Simulation summary

| compound | symmetry | case | theory | remark | result | measured |
|---|---|---|---|---|---|---|
| SnK2O3 | #62 | - | r2SCAN | - | total magnetic moment per atom 0.00 μ_B/atom | - |
| Cs2NiC4N4 | #12 | - | r2SCAN | - | E_form -0.21 eV per atom | - |
| IrCoGe2 | #31 | (001) slab | RPBE | relaxed again to an a axis 7% longer than its try's | RPBE-calculated hydrogen adsorption energy ΔE_H* -0.59 eV; RPBE-calculated sulfur adsorption energy ΔE_S* -1.08 eV; ΔE_H* − ΔE_S* (RPBE) 0.48 eV | - |
| ReDyK2O6 | #225 | - | PBE0 | 4f levels left out | calculated energy gap 3.63 eV | - |
| AlZn2CsTe4 | #20 | (010) slab | HSE06, as a correction to r2SCAN+rVV10 | - | ionisation energy calculated with HSE06 1.99 eV; EA (HSE06, most stable surface) -0.12 eV | - |
| Ta4NiMg3Bi2La2Sr4O24 | #2 | (1-11) slab, against: InP | band alignment (HSE06, as a correction to r2SCAN) | from the mean of two faces 1.3 eV apart; about 1.0 eV less on a face of like energy | hole barrier height Φh from InP (HSE06) 0.27 eV; limiting band-offset barrier for carriers from InP at the most stable face (HSE06) 0.27 eV | - |
| NbAlBa2O6 | #225 | - | HSE06 | - | calculated direct gap Eg^dir 4.49 eV; calculated Eg^SOC 4.46 eV | - |
| rock salt PbTe | - | - | HSE06 | - | calculated energy gap 1.15 eV | band gap 0.19 eV (rock salt, 4 K, earlier experiment) |
| SnGe2O6 | #136 | - | r2SCAN+U | - | V/N 10.2 Å³/atom | - |
| CuAl3Si2O9 | Cm | - | rev-vdW-DF2 | - | total magnetic moment per atom 0.00 μ_B/atom | - |
| Ta7LaO19 | #188 | (0001) slab | r2SCAN | - | adsorption energy of NH3 at a cation site -2.24 eV | - |
| LuLaO3 | #73 | - | HSE06 | - | calculated energy gap 5.03 eV | LuLaO3 (perovskite, Pnma): optical gap 5.6 eV |